Crystal; Space group; expt.; Functional; Volume per atom [Å^3/atom]
Li2(NO2)(NO3); C2; -; r2SCAN+D4; 10.2
ScSCl; Pmmn; -; rev-vdW-DF2; 22.9
K6Cu2SnAs4; I222; -; DFT (r2SCAN); 30.6
silver thiocyanate (AgSCN); R3m; AgSCN (C2/c): volume = 17.71 Å³/atom (diffraction); DFT (r2SCAN); 22.7